Simulation summary

According to r2SCAN, Cu<sub>2</sub>CdSnSe<sub>3</sub>Te [Cm] (biaxially strained by -1.5% in the (010) plane, cell otherwise fixed) (remark: without LO-TO splitting) has a top zone-centre optical mode of 230 cm^-1.
At the LDA level, Mo<sub>2</sub>RuNi [Pmm2] shows a density of states within about 0.2 eV of the Fermi energy of 1.027 states/eV per atom and a mean Fermi velocity ⟨v<sub>F</sub>⟩ of 3.453 10⁵ m/s.
According to r2SCAN, Na<sub>3</sub>LiBe<sub>2</sub>S<sub>4</sub> [Cm] (remark: doubtful) has a harmonic mean of the directional hole effective masses of 2.092 mₑ.
According to PBEsol0+SOC, Zn<sub>2</sub>SnGeN<sub>4</sub> [I-4] (ε_[001] = -0.5%, uniaxial) has a calculated VBM–CBM gap of 2.64 eV.
At the PBEsol level, HfPtPb [F-43m] (using the HfNiPb cell parameters) shows a calculated minimum direct band gap of 1.938 eV.
According to LAK, In<sub>2</sub>Ga<sub>2</sub>NSb<sub>3</sub> [P3m1] (using the In<sub>2</sub>Al<sub>2</sub>NSb<sub>3</sub> cell parameters) has a density of states within about 0.2 eV of the Fermi energy of 0.133 states/eV per atom.
According to PBEsol, In<sub>2</sub>Al<sub>4</sub>P<sub>3</sub>As<sub>3</sub> [P3m1] has a calculated VBM–CBM gap of 0.64 eV.
At the r2SCAN level, SrZrO<sub>3</sub> [Pnma] (+1% (001) biaxial strain) shows a maximum first-shell bond length around oxygen of 2.116 Å and a strain along the (001) plane normal of -0.797 %.
At the r2SCAN level, Hf3NiIr2Cu3Al3 [Imm2] shows a mean Ni–neighbor distance (8 nearest neighbors) of 2.640 Å.
At the r2SCAN level, Ag<sub>2</sub>TlBiCl<sub>6</sub> [R3] (remark: doubtful) shows a harmonic mean of the directional hole effective masses of 1.337 mₑ.
According to SevenNet-0+D3(BJ) (machine-learned potential), GeO<sub>2</sub> [I4/m] has a ΔH<sub>f</sub> of -1.69 eV per atom. Measurements on GeO2 (quartz type, P3121) find a formation enthalpy of -131.7 kcal/mol.
According to r2SCAN, MgBe<sub>4</sub>S<sub>2</sub>Se<sub>3</sub> [Imm2] (using the CdBe<sub>4</sub>S<sub>2</sub>Se<sub>3</sub> cell parameters) has a mean NN distance of 2.238 Å and an average Mg-site bond length (4 nearest neighbors) of 2.528 Å.
At the r2SCAN+rVV10 level, Pb<sub>3</sub>SnSTe<sub>3</sub> [R3m] (ε_[0001] = -1%, uniaxial) shows an E<sub>strained</sub> − E<sub>unstrained</sub> of 0.409 meV atom⁻¹ and a stress along the uniaxial loading direction (positive for tension) of -0.423 GPa.
At the r2SCAN level, CaIn<sub>2</sub>Te<sub>4</sub> [Cccm] shows a min. optical phonon freq. at Γ (imag. as negative) of 22.73 cm^-1, a mean phonon thermal conductivity κ<sub>ph</sub> at a temperature of 300 K of 0.590 W/(m K) and a direction-averaged lattice contribution to the thermal conductivity at 300 K with every element isotopically pure of 0.592 W/(m K).
At the PET-OMat-S (machine-learned potential) level, HfNiSi<sub>4</sub> [R-3m] shows a ΔH<sub>f</sub> of -0.35 eV per atom.
At the r2SCAN+D4 level, InSe [Pnnm] (remark: without LO-TO splitting) shows a top zone-centre optical mode of 236 cm^-1. In experiments on InSe (gamma (layered), R3m), the highest zone-centre phonon is 227 cm⁻¹ (Raman).
According to MACE-MPA-0+D3(BJ) (machine-learned potential), Ba<sub>3</sub>P<sub>2</sub>O<sub>2</sub>Te<sub>6</sub> [P-3m1] (remark: without LO-TO splitting) has a top zone-centre optical mode of 1002 cm^-1.
According to r2SCAN, L12 Pt<sub>3</sub>In [Pm-3m] (ε_[001] = +1.2%, uniaxial) has an atomic volume of 16.2 Å³/atom. When unstrained Pt3In (Pm-3m) is measured, the volume is 15.86 Å³/atom (diffraction).
At the PET-OMat-S (machine-learned potential) level, Sr2RhAl [R3m] (remark: without LO-TO splitting) shows a top zone-centre optical mode of 309 cm^-1.
According to r2SCAN, CaMgAsN3 [P21] has a theoretical density of 3.745 g/cm3, a mean NN distance of 1.920 Å, an a-axis length of 6.004 Å, a b of 5.114 Å, a c of 6.028 Å and a β (conventional cell) of 119.7 °.
At the HISS level, Fe<sub>5</sub>Ni [P4/mmm] (ε_[001] = +3%, uniaxial) (remark: not the ground state; doubtful: the cell isn't fully relaxed) shows an atomic volume of 12.5 Å³/atom.
According to HSE06+D3(BJ), CaMnAs [P4/nmm] (remark: doubtful) has an atomic volume of 20.2 Å³/atom.
According to rev-vdW-DF2, Ti4WRu [P4/mmm] has a density of states within about 0.2 eV of the Fermi energy of 1.485 states/eV per atom.
At the PBEsol+DMFT level, HfV2C2 [Immm] shows a maximum dynamically screened moment of a d shell in the paramagnetic state of 0.098 μB, a largest instantaneous d-shell magnetic moment of 1.747 μB and a quasiparticle mass renormalisation of 1.155.
According to r2SCAN, rhombohedral Al4C3 [R-3m] (+2% biaxial strain in the (10-10) plane, other dimensions held) has a mean NN distance of 1.984 Å, a shortest bond length from Al to its first coordination sphere of 1.945 Å and a maximum first-shell bond length around aluminum of 2.207 Å.
At the r2SCAN+D3(BJ) level, InSBr [C2/m] shows a min. optical phonon freq. at Γ (imag. as negative) of 32.77 cm^-1.
At the PBEsol level, SrIn<sub>2</sub>PbCl<sub>6</sub> [R3] shows an elastic modulus C<sub>13</sub> of 15.63 GPa, an elastic modulus C<sub>33</sub> of 15.83 GPa, an elastic modulus C<sub>44</sub> of 7.13 GPa, a VRH Poisson's ratio of 0.381, a v<sub>L</sub> (polycrystal) of 2.561 km/s and a polycrystalline shear wave velocity of 1.123 km/s.
At the HISS level, TaNbNi [Ima2] shows an incompressibility of 232 GPa.
At the HSE12s level, In<sub>3</sub>AlAsSb<sub>3</sub> [P3m1] (using the Ga<sub>3</sub>AlAsSb<sub>3</sub> cell parameters) shows a calculated minimum direct band gap of 0.391 eV.
According to HSE06, Pd4Ge [P2/m] has a calculated VBM–CBM gap of 0.00 eV.
According to MACE-MPA-0 (machine-learned potential), In<sub>2</sub>Ga<sub>2</sub>AsP<sub>2</sub>Sb [P2] (+2% (100) biaxial strain) (remark: without LO-TO splitting) has a top zone-centre optical mode of 304 cm^-1.
According to PET-OMAD-S+D3(BJ) (machine-learned potential), Ag<sub>2</sub>CdSiTe<sub>4</sub> [I-42m] has an incompressibility of 53 GPa.